Computed values

- Pt₂IBr₃ [P1], (001) plane strained biaxially by -3%: HSE06 calculated band gap Eg 2.35 eV
- SrGaB₂O₆ [R3̄], (0001) plane strained biaxially by -0.5%: HSE06 calculated band gap Eg 0.00 eV
- Zr₂TaNb₅S₁₂ [P1]: r2SCAN+rVV10 calculated band gap Eg 0.62 eV
- ScAgSe₂ [P3̄m1], at a pressure of 1 GPa: GLLB-SC calculated band gap Eg 1.42 eV
- ReNiPdSe₆ [P312]: HSE06 calculated band gap Eg 0.00 eV
- CrCu₂ScN [P4/mmm]: HSE06 calculated band gap Eg 0.00 eV
- MnNiPdO6 [P312]: PBEsol+DMFT calculated band gap Eg 0.98 eV
- Nb₂N [R3̄m], at a pressure of 8 GPa: LDA calculated band gap Eg 0.00 eV [measured: Nb2N (phase not stated) at ambient pressure: band gap = 0 eV (a metal, no gap)]
- CsRbK₄Te₂H₂ [I4/mmm]: AK13 calculated band gap Eg 4.91 eV
- Sn₃Ge₈Pb [P3m1], (112̄0) plane strained biaxially by -2.25%: r2SCAN+rVV10 calculated band gap Eg 0.00 eV
- MgHgS₂ [Pmc2₁]: HSE06 calculated band gap Eg 2.24 eV
- La₂Ge₂Se [R3̄m], at a pressure of 8 GPa: HSE06 calculated band gap Eg 0.00 eV
- Ca₆S₅Se [C2/m], at a pressure of 6 GPa: HISS calculated band gap Eg 3.57 eV
- MgZn₃S₂Se₂ [R3m], under uniaxial strain of -0.5% in the [0001] direction: M06-HF calculated band gap Eg 7.77 eV
- YGaAl₂N₄ [Pmm2], under uniaxial strain of +2.4% in the [010] direction: r2SCAN+D3(BJ)-ATM calculated band gap Eg 2.41 eV
- ZnHgTe2 [P3m1]: HSE06 calculated band gap Eg 0.82 eV
- CsK2At3 [P-3m1]: r2SCAN calculated band gap Eg 3.58 eV
- Cs₂SrMnBr₆ [Fm3̄m]: LDA+U+SOC calculated band gap Eg 3.37 eV
- D022 NbAl3 [I4/mmm], -1.5% uniaxial strain along [100]: HSE06 calculated band gap Eg 0.00 eV [measured: unstrained NbAl3 (tI8 (Al3Ti type), I4/mmm): band gap = 0 eV (a metal, no gap)]
- Mg2PdO4 [Cmmm]: HSE06 calculated band gap Eg 3.40 eV
- stannite-type Cu₂HgSnS₄, -2.4% strain along the [100] axis, no transverse cell relaxation: mBJ calculated band gap Eg 0.31 eV [measured: unstrained Cu2HgSnS4 (I-42m): band gap = 0.83 eV (powder, UV/Vis/NIR diffuse reflectance)]
- AgZnAsS₄ [I4̄]: HSE06 calculated band gap Eg 2.57 eV
- Sr6S5Se [C2/m], +1.5% biaxial strain in the (001) plane: HSE06 calculated band gap Eg 3.34 eV
- LaPtAs [P-6m2]: HSE06 calculated band gap Eg 0.00 eV